Computed values

Compound & Space group & Case & lab value & Functional & Result \\
\hline
Sc2Mg7 & R3m & (10-11) surface & - & r²SCAN & surface energy 0.77 J/m² \\
As$_2$C$_8$Hf$_7$Nb$_2$(0001) surface & P$\bar{3}$m1, #164 & - & - & r²SCAN+rVV10 & work function 5.47 eV \\
orthorhombic gadolinium orthoaluminate & - & - & volume 10.38 Å³/atom (295 K, diffraction) & HSE06 & volume 10.3 Å³ per atom \\
Al$_6$Mg$_4$O$_{13}$ & I$\bar{4}$3m, #217 & - & - & r²SCAN & volume 12.4 Å³ per atom \\